Computed values

| formula | symmetry | case | experiment | theory | remark | result |
|---|---|---|---|---|---|---|
| monoclinic AgSn₄ | C2/m | - | - | LAK | - | DOS near E_F (about ±0.4 eV) 0.409 states/eV per atom |
| monoclinic Cd₄S₃Se | C2/m | (010) surface, film thickness 5.8 Å | - | HSE06 | - | DOS near E_F (about ±0.2 eV) 0.132 states/eV per atom |
| La2ScTe2S2 | I4/mmm | (100) surface, 11.9 Å film | - | LDA | doubtful | DOS near E_F (about ±0.2 eV) 0.472 states/eV per atom |
| La3PSe2 | Immm | (001) surface, 6.4 Å film | - | PET-OMat-S (machine-learned potential) | - | E_surf 0.71 J m⁻² |
| monoclinic Ir₃Cu₄Al₃ | P2/m | (100) surface, film thickness 22.5 Å | - | SOGGA | doubtful: it includes the strain energy of another functional's geometry | E_surf 2.14 J m⁻² |
| Cs2Li2HfSe4 | C222 | Ba substituting for Cs, 1 in 8 | - | r²SCAN | - | total magnetic moment per cell 1 μB; largest single-site spin moment (m_max) 0.182 μB |
| monoclinic Cu₂SiS₃ | - | vanadium substitutional on silicon, 1/6 substitution | undoped Cu2SiS3 (Cc): band gap 2.56 eV (powder) | revPBE0 | doubtful | computed largest gap near E_F 1.391 eV |
| tetragonal RbNa₂SbO₄ | I4̄2m | (100) surface, film thickness 14.9 Å | - | HSE06 | - | E_surf 0.49 J m⁻² |
| tetragonal tribarium silicate | I4/mcm | sodium substitutional on silicon, 1/4 substitution | - | LDA | doubtful: it includes the strain energy of another functional's geometry | substitutional energy 11.37 eV |
| hexagonal CaAs | P6̄2m | (101̄0) surface, film thickness 18.0 Å | - | LDA | - | computed E_gap 0.00 eV |
| NiAs-type IrSn | - | - | - | r²SCAN | - | DOS near E_F (about ±0.4 eV) 0.394 states/eV per atom |
| monoclinic Hf₂RuAu₆ | C2/m | - | - | PET-OMat-S (machine-learned potential) | - | G_Hill 39.68 GPa; Hill-averaged Young's modulus 109.3 GPa; Poisson's ratio from the Hill-averaged bulk and shear moduli 0.377; longitudinal wave velocity of the polycrystalline aggregate 3.446 km s⁻¹; transverse sound velocity v_t of the polycrystalline aggregate 1.531 km s⁻¹; Debye characteristic temperature from elastic data 196.7 K |
| γ-magnesium orthogermanate | - | palladium substitutional on germanium, 1/8 substitution | - | MS-B86bl | - | total magnetic moment per cell 2 μB; largest single-site spin moment (m_max) 1.063 μB |
| rhombohedral Na₂CdSnCl₆ | R3 | selenium substitutional on chlorine (site 1 of 2), 1/24 substitution | - | r²SCAN | - | substitutional energy 2.39 eV |
| monoclinic HgZnSe₂ | Cm | (010) surface, film thickness 4.1 Å | - | HISS | - | conduction band minimum below the vacuum level 3.60 eV |
| rhombohedral Sc₄Pt₂PdAg | R3̄m | - | - | r2SCAN+rVV10 | - | DOS near E_F (about ±0.4 eV) 0.633 states/eV per atom |
| BaIrPtO6 | P312 | - | - | PBEsol | doubtful; without LO-TO splitting | ω_max(Γ) 652 cm⁻¹ |
| cubic FrKScAgCl₆ | F4̄3m | - | - | PET-MAD-S 1.6 (machine-learned potential) | - | G_Hill 13.49 GPa; Hill-averaged Young's modulus 35.42 GPa; maximum zone-centre phonon frequency ω_max of the modelled cell 292.1 cm⁻¹; Poisson's ratio from the Hill-averaged bulk and shear moduli 0.313; longitudinal wave velocity of the polycrystalline aggregate 3.661 km s⁻¹; transverse sound velocity v_t of the polycrystalline aggregate 1.910 km s⁻¹ |
| stannite copper cadmium tin sulfide | I4̄2m | - | band gap 1.24 eV (stannite, 300 K, direct, average or recommended value) | HSE06 | doubtful | computed largest gap near E_F 1.104 eV |
| tetragonal Al₂TeSe₄ | I4/m | neutral selenium antisite on the tellurium site, 28-atom host supercell, chemical potentials taken from the elemental phases | - | SCAN | doubtful: it includes the strain energy of another functional's geometry | formation energy E_f 0.44 eV |
| orthorhombic Mn₂FePtNi₄ | Cmmm | - | - | LDA | - | net spin moment 1.52 μ_B/atom |
| rhombohedral ScGa₃Al₂N₆ | R3 | neutral aluminum vacancy defect (site 1 of 2), cell size N_atoms = 48 | - | SCAN+rVV10 | - | total magnetic moment per cell 3 μB; largest single-site spin moment (m_max) 0.475 μB |
| monoclinic Au₄Cu₃In | C2/m | neutral copper antisite on the indium site, 32-atom host supercell, chemical potentials taken from the elemental phases | - | r²SCAN | doubtful | formation energy E_f 0.47 eV |
| rhombohedral MoAl₅ | R3̄c | vanadium substitutional on molybdenum, 1/8 substitution | - | MS-B86bl | - | DOS near E_F (about ±0.4 eV) 0.245 states/eV per atom |
| BaPtNiAl5 | Imm2 | (100) surface, 6.2 Å film | - | mBEEF | - | E_vac − E_F 3.80 eV |
| Na3As-type sodium phosphide | - | neutral phosphorus vacancy defect, phosphorus-rich, 24 atoms/cell | - | r2SCAN+D3(BJ) | doubtful: it includes the strain energy of another functional's geometry | formation energy E_f 3.43 eV |
| TiPtCuAl | F-43m | neutral H interstitial, 32-atom cell, from the pure elements | - | PBEsol | - | formation energy E_f 0.43 eV |
| monoclinic Cs₃Tl₂GaO₆ | C2/m | - | - | mBJ | - | conduction-band effective mass 0.39 m₀ |
| tetragonal SrAgIn₂Sn | I4mm | (100) surface, film thickness 9.2 Å | - | WC | - | E_vac − E_F 3.78 eV |
| rhombohedral Sc₄Pt₃Ga | R3̄m | - | - | HSE06 | - | DOS near E_F (about ±0.2 eV) 0.404 states/eV per atom |
| tetragonal Zr₄Mn | I4/m | (100) surface, film thickness 11.7 Å | - | vdW-DF-C09 | - | computed E_gap 0.00 eV |
| trigonal Ca₂Pt₆Si₃ | P31m | arsenic substitutional on silicon, 1/9 substitution | - | PET-OMat-S (machine-learned potential) | - | substitutional energy 0.61 eV |